DFT results

Compound & Space group & System & observed & Functional & Remark & Result \\
\hline
tantalum & Im3̄m & substitutional zirconium dopant, substituted fraction x = 1/32 & - & PBE & doubtful: it includes the strain energy of another functional's geometry & energy of substitution 0.59 eV \\
Y₃Sc₄N₇ & R3m & aluminum substituting for yttrium (site 3 of 3), substituted fraction x = 1/9 & - & PET-OMat-S (machine-learned potential) & - & energy of substitution 2.26 eV \\
TiNbCN & P6̄m2 & neutral niobium monovacancy (next to 5 C), 36-atom simulation cell, with respect to the elemental phases & - & rev-vdW-DF2 & doubtful: it includes the strain energy of another functional's geometry & ΔEf 4.67 eV \\
PbBi₂ZrO₆ & R3 & neutral lead-on-bismuth antisite defect (site 2 of 2), 30-atom simulation cell, with respect to the elemental phases & - & MACE-MPA-0+D3(BJ) (machine-learned potential) & - & ΔEf 0.12 eV \\
TaWC₂ & Pmm2 & neutral carbon monovacancy (next to 4 Ta and 2 W), 32-atom simulation cell, with respect to the elemental phases & - & MACE-MPA-0 (machine-learned potential) & - & ΔEf 1.44 eV \\
AlN & F-43m & (110) surface, 15.5 Å film & - & r2SCAN & - & surface formation energy 2.54 J/m² \\
Ta₂NbSi₆ & C222 & - & - & PBE & - & density of states N(E) averaged over approximately EF ± 0.4 eV 0.315 states/eV per atom \\
BaSeS & Cc & (010)-oriented surface, 9.8 Å thin film & - & PBE & - & average nearest-neighbor distance ⟨dNN⟩ 2.551 Å; z_max − z_min of the slab's atomic positions 7.948 Å; shortest interatomic distance d_min 2.254 Å \\
Ge₇C & P3m1 & gallium substituting for germanium (site 5 of 7), 3.57% Ga doping & - & GFN1-xTB (tight binding) & - & density of states N(E) averaged over approximately EF ± 0.4 eV 0.238 states/eV per atom \\
Sn2SeTe & P21/m & sheet, 2 layers & - & r²SCAN+rVV10 & - & average nearest-neighbor distance ⟨dNN⟩ 2.803 Å; thickness excluding van der Waals radii 9.160 Å; mean interlayer d-spacing 5.988 Å \\
Na₂AgBi₃S₆ & P1̄ & - & - & PBE & - & length of lattice vector a 4.053 Å; b-axis lattice constant 7.130 Å; unit cell dimension c 10.68 Å \\
GePbCSn & P3m1 & (11-20) surface, 8.1 Å film & - & PBEsol & - & calculated energy band gap 0.38 eV \\
bcc tungsten & - & (110)-oriented surface, 11.3 Å thin film & bulk W (Im-3m): band gap 0 eV (a metal, no gap) & WC & - & calculated energy band gap 0.00 eV \\
ordered Al₀.₅Ga₀.₅As & Cm & - & - & rSCAN & - & calculated energy band gap 1.43 eV \\
WSiC2 & R3m & - & - & PBE & - & density of states N(E) averaged over approximately EF ± 0.2 eV 0.394 states/eV per atom; average band velocity magnitude at EF 3.392 10⁵ m/s \\
Sn3PbGe2Si2 & Fmm2 & - & - & LDA & - & volumetric mass density 5.774 g/cm^3; average nearest-neighbor distance ⟨dNN⟩ 2.540 Å; length of lattice vector a 8.389 Å; b-axis lattice constant 8.569 Å; unit cell dimension c 12.24 Å; average distance from Sn to its 4 nearest neighbors 2.684 Å \\
Heusler LiPd₂Ge & - & (110)-oriented surface, 10.6 Å thin film & - & r2SCAN & - & surface formation energy 0.90 J/m² \\
TiNbAl6 & C2/m & neutral Al vacancy (next to 8 Al, 1 Nb and 3 Ti), 24-atom cell & - & r²SCAN+rVV10 & - & density of states N(E) averaged over approximately EF ± 0.4 eV 0.447 states/eV per atom \\
W₄Re & R3̄m & (0001)-oriented surface, 13.6 Å thin film & - & LDA & - & work function 4.27 eV \\
CuPt-ordered InAs₀.₅Sb₀.₅ & R3m & (112̄0)-oriented surface, 6.7 Å thin film & - & PBEsol & - & surface formation energy 0.49 J/m² \\
NiAs-type nickel bismuthide & - & neutral bismuth-on-nickel antisite defect, 32 atoms per supercell & - & PBEsol & - & density of states N(E) averaged over approximately EF ± 0.4 eV 0.582 states/eV per atom \\
K₃TaSb₂O₉ & P3̄m1 & neutral oxygen monovacancy (next to 2 Sb), 30-atom simulation cell, with respect to the elemental phases & - & MACE-MPA-0 (machine-learned potential) & - & ΔEf 2.95 eV \\
rhombohedral antimony & - & - & - & PBE & doubtful & density of states N(E) averaged over approximately EF ± 0.4 eV 0.180 states/eV per atom \\
half-Heusler NiMnSb & F4̄3m & - & volume 17.35 Å³/atom (diffraction) & PBEsol & - & volume 16.4 Å³/atom \\
SnGeTe2 & - & sheet & - & PBE & - & length of lattice vector a 4.388 Å; b-axis lattice constant 4.599 Å; average nearest-neighbor distance ⟨dNN⟩ 2.824 Å; thickness excluding van der Waals radii 3.055 Å; average distance from Te to its 3 nearest neighbors 2.927 Å \\
HfTi₂N₃ & P3̄m1 & neutral nitrogen monovacancy (next to 3 Hf and 3 Ti), 24-atom simulation cell, with respect to the elemental phases & - & LAK & doubtful: it includes the strain energy of another functional's geometry & ΔEf 3.38 eV \\
NaLiTaNbO₆ & R3 & - & - & PBEsol & doubtful & hole effective mass (harmonic mean over directions) 2.314 m_e \\
PdSeS & Pca2₁ & (010)-oriented surface, 17.1 Å thin film & - & HSE06+D3(BJ)-ATM & - & CBM depth below vacuum 4.18 eV \\
Sn2SiGe5 & Ima2 & - & - & PBE & - & average distance from Si to its 4 nearest neighbors 2.516 Å \\
silicon-I & - & - & band gap 1.12 eV (diamond structure) & HSE06@PBE & - & calculated energy band gap 1.13 eV \\
ordered Zr₀.₅Ti₀.₅Si & Pmn2₁ & - & - & LDA & - & density of states N(E) averaged over approximately EF ± 0.2 eV 0.301 states/eV per atom \\
Na₂H & P3̄m1 & neutral hydrogen monovacancy, 27-atom supercell, H-rich conditions & - & r2SCAN & - & ΔEf 0.60 eV \\